Calculated properties

Formula	Symmetry	Case	Functional	Result	experiment
stishovite (SiO2)	P42/mnm	-	HSEsol	formation enthalpy -2.91 eV atom⁻¹	formation enthalpy -874.4 kJ/mol, or -3.0207 eV/atom (stishovite, 298 K)
hexagonal C4 Ga1 Mo2 V3	P-6m2, no. 187	spin polarization neglected	r2SCAN	formation enthalpy -0.35 eV atom⁻¹	-
orthorhombic Ni1 Sn1 Th1	Pnma, no. 62	spin polarization neglected	r2SCAN	cell volume per atom 21.9 Å³/atom	Ni1 Sn1 Th1 (F-43m): volume 23.35 Å³/atom (diffraction)
CO2	R-3c	-	r2SCAN	crystallographic density D<sub>x</sub> 2.81 g cm⁻³; ΔE vs. competing phases 687 meV per atom; cohesive energy per atom 5.08 eV atom⁻¹	CO2 (solid, Pa-3): density 1.568 g/cm³ (solid)